Calculated properties

Cs$_{2}$HfF$_{6}$ [#164] by HSE06+D3 -> computed band gap 9.6 eV
monoclinic Ag$_{3}$VO$_{4}$ by r2SCANh -> computed band gap 1.9 eV
2H-MoSe$_{2}$ by r2SCANh -> computed band gap 1.7 eV [experiment: band gap 1.1 eV (2H, bulk, indirect)]
CsErZnTe$_{3}$ [#63], geometry optimized at the r²SCAN+rVV10 level by DD-RSH-CAM (remark: 4f levels left out) -> computed band gap 2.4 eV [experiment: band gap 2.12 eV (approximate value)]
pyrite-type OsTe$_{2}$ by r2SCANh -> computed band gap 0.6 eV
Ba5Nb4O15 [P-3m1] by r2SCAN0 -> computed band gap 5.3 eV [experiment: band gap 3.59 eV (powder, UV-vis diffuse reflectance)]
cubic BaSnO$_{3}$ [#221], at the r2SCAN geometry by G₀W₀@r2SCAN, plus r2SCAN's shift by spin-orbit coupling -> computed band gap 3.0 eV [experiment: band gap 3.1 eV (perovskite)]
rocksalt SrTe by r2SCAN-L -> computed band gap 2.1 eV [experiment: smallest direct gap 3.6 eV (optical spectroscopy)]
Ba$_{3}$InS$_{4}$Cl [#140], geometry optimized at the r²SCAN+rVV10 level by QSGW with the vertex -> computed band gap 4.9 eV
EuB6 [Pm-3m] by HSE06+D3 -> computed band gap 0.0 eV
monoclinic K$_{3}$YF$_{6}$ by rVV10 -> computed band gap 6.3 eV
monoclinic GeP, geometry optimized at the r²SCAN+rVV10 level by G₀W₀@HSE06 -> computed band gap 1.3 eV [experiment: band gap 0.9 eV]
monoclinic WO3 [P21/c], on the r2SCAN structure by G₀W₀@r2SCAN, plus r2SCAN's shift by spin-orbit coupling -> computed band gap 3.0 eV [experiment: band gap 2.6 eV]
MnPSe3 [R-3], on the r2SCAN+rVV10 structure by CAM-B3LYP -> computed band gap 5.2 eV [experiment: optical gap 2.5 eV]
B1 RbH by HSE06 hybrid DFT -> computed band gap 3.9 eV [experiment: band gap 4.91 eV (powder, optical transmission)]
BaV$_{6}$O$_{11}$ [#194] by PBE0 -> computed band gap 2.5 eV
antifluorite Li$_{2}$Te [#225] by HSE06+D3 -> computed band gap 3.0 eV
La$_{3}$LuSe$_{6}$ [#58], geometry optimized at the r²SCAN+rVV10 level by PBEsol-1/2 -> computed band gap 1.8 eV [experiment: band gap 1.26 eV (powder, diffuse reflectance)]
chalcopyrite CdSnAs$_{2}$ [#122], geometry optimized at the r²SCAN+rVV10 level by GLLB-SC -> computed band gap 0.0 eV [experiment: band gap 0.26 eV (chalcopyrite, 0 K)]
wurtzite-derived BeSiN$_{2}$ by HSE06 hybrid DFT -> computed band gap 6.5 eV
mullite-type Bi$_{2}$Ga$_{4}$O$_{9}$ by vdW-DF2 -> computed band gap 2.7 eV [experiment: band gap 2.75 eV (powder)]
Sr$_{2}$SnS$_{3}$F$_{2}$ [#62], at the r2SCAN geometry by DD-r2SCANH with spin-orbit coupling -> computed band gap 4.1 eV [experiment: Sr2SnS3F2 (orthorhombic): band gap 3.06 eV]
ThOS [#129], at the r2SCAN geometry by G₀W₀@r2SCAN, plus r2SCAN's shift by spin-orbit coupling -> computed band gap 2.5 eV [experiment: optical gap 2.22 eV (at an unstated temperature, by optical absorption, on a single crystal)]
cotunnite-type SrH$_{2}$ by GGA-PBEsol -> computed band gap 2.9 eV